Computed values

Compound	Space group	System	Method	Remark	Result	measured
AlAs2B	Pmm2	-	r2SCAN+D3(BJ)	-	cell volume per atom 22.1 Å^3/atom	-
cubic strontium zirconium trioxide	-	+3% biaxial strain in the (111) plane, other dimensions held	WC	-	calculated bandgap energy 2.91 eV	-
O6PbSn2Sr	P4/mmm	-	B3LYP	-	calculated bandgap energy 2.89 eV	-
Cd2Zn3S3Se2	R3m	-	PET-OMAD-S (machine-learned potential)	-	formation energy -0.68 eV atom⁻¹	-
CaCu5-type LaNi5	P6/mmm	at 16 GPa	vdW-DF	-	calculated bandgap energy 0.00 eV	LaNi5 (Haucke compound, P6/mmm) at ambient pressure: band gap 0 eV (a metal, no gap)
Na2IrO3	C2/m	-	HSEsol	-	highest spin magnetic moment among all atomic sites 0.459 μB	ordered moment 0.22 μB (single crystal, for Ir, single-crystal neutron diffraction)
tetragonal BaO2	I4/mmm	-1% uniaxial strain along [100]	GGA-PBEsol	-	calculated minimum direct band gap 2.090 eV	-
CoCuIr4O8	F-43m	-	r2SCAN meta-GGA	doubtful: it includes the strain energy of another functional's geometry	formation energy -0.67 eV atom⁻¹	-
V3Al	Pm-3n	-	PET-OMAD-S (machine-learned potential)	doubtful: the cell is unstable against strain in DFT	longitudinal wave velocity of the polycrystalline aggregate 5.778 km/s; transverse wave speed cT in a polycrystalline solid 2.219 km/s; Debye characteristic temperature from elastic data 315.3 K	-
2H-copper aluminum dioxide	-	-3% uniaxial strain along [0001]	GGA-PBEsol	-	lattice parameter a 2.876 Å; lattice parameter c 10.95 Å; density ρ 5.191 g/cm³; ⟨dNN⟩ 1.833 Å; shortest Cu nearest-neighbour distance 1.810 Å; longest Cu bond length in the first coordination shell 1.810 Å	unstrained CuAlO2 (delafossite, 2H, P63/mmc): a = 2.863, c = 11.314 Å; unstrained CuAlO2 (delafossite, R-3m): density 5.06 g/cm³
Ti4PdPt3Si4	P-43m	-	GGA-PBEsol	-	bulk modulus B0 175 GPa	-
GaInN2	P3m1	-	GGA-PBE	doubtful: the gap is so narrow that the bands may be inverted	CBM effective mass 0.05 m0	-
AuMg	R-3m	-	GGA-PBE	doubtful: it relaxed to a cell whose proportions differ from the given one's by over 8%	cell volume per atom 19.9 Å^3/atom	AuMg (Pm-3m): volume 17.48 Å³/atom (diffraction)
2H-indium monoarsenide	-	-	r2SCAN+rVV10	-	calculated minimum direct band gap 0.164 eV	InAs (wurtzite, P63mc): band gap 0.44 eV (nanostructure, 300 K, polarized photocurrent spectroscopy)
CoCs2Se2	Ibam	-	GGA-PBEsol	not the ground state	formation energy -0.72 eV atom⁻¹	-
monoclinic Cr3Se4	-	+1.6% uniaxial strain along [010]	PET-OMat-S (machine-learned potential)	-	cell volume per atom 20.2 Å^3/atom	-
Au2KO4Rb	Amm2	-	DFT-LDA	doubtful: it relaxed to a cell whose proportions differ from the given one's by over 8%	cell volume per atom 18.3 Å^3/atom	-
MnNi6Pt	Fm-3m	-	WC	-	DOS near EF (about ±0.2 eV) 1.216 states/eV per atom; highest spin magnetic moment among all atomic sites 3.354 μB	-
Mo2W	P-3m1	+3% uniaxial strain along [0001], other dimensions held	LDA (VWN)	-	DOS near EF (about ±0.2 eV) 0.582 states/eV per atom; ⟨vF⟩ 7.324 10⁵ m/s	-
zinc germanium dinitride	R-3m	+1.5% biaxial strain in the (10-10) plane	PET-OMAD-S (machine-learned potential)	-	energy difference ΔE with respect to the unstrained lattice 5.590 meV/atom; average in-plane stress (tensile positive) 5.889 GPa	-
tetragonal BaTiO3	P4mm	+1% uniaxial strain along [100], other dimensions held	GGA-PBE	doubtful	hole eff. mass (directional harmonic avg.) 1.281 m0	-
LaZnPO	P4/nmm	+1% biaxial strain in the (100) plane	GGA-PBE	without LO-TO splitting	top zone-centre optical mode 432 cm⁻¹	-
AlAsB2P2	P3m1	-1.2% uniaxial strain along [0001]	GGA-PBE	-	lattice parameter a 3.492 Å; lattice parameter c 8.669 Å; density ρ 3.365 g/cm³; ⟨dNN⟩ 2.035 Å; shortest P nearest-neighbour distance 1.947 Å; longest P bond length in the first coordination shell 2.104 Å	-
Mo2Ni3Sn	P63/mmc	-	GGA-PBE	-	highest spin magnetic moment among all atomic sites 0.150 μB	-
ErSe2Tl	R-3m	-	PW91	-	calculated bandgap energy 0.00 eV	-
AsIn2P	P-4m2	+3% biaxial strain in the (001) plane	PET-OMAD-S (machine-learned potential)	-	lowest ω_opt(Γ) (< 0 if imaginary) 59.49 cm⁻¹	-
HfWNbN3	Imm2	-	GGA-PBEsol	-	formation energy -1.09 eV atom⁻¹	-
O6Pb2SnTi	P4mm	-	GGA-PBEsol	-	formation energy -1.94 eV atom⁻¹	-
MgCrO4	Cmcm	-1% uniaxial strain along [001]	GGA-PBEsol	-	CBM effective mass 2.71 m0	-
SrMg2CO	P3m1	-2.4% biaxial strain in the (10-10) plane	GGA-PBEsol	-	calculated bandgap energy 0.00 eV	-
WMoO6	P21/m	-2% uniaxial strain along [001]	rev-vdW-DF2	-	CBM effective mass 0.53 m0	-
AlC2V	P3m1	+2% biaxial strain in the (0001) plane, other dimensions held	GGA-PBE	doubtful	energy difference ΔE with respect to the unstrained lattice 13.59 meV/atom	-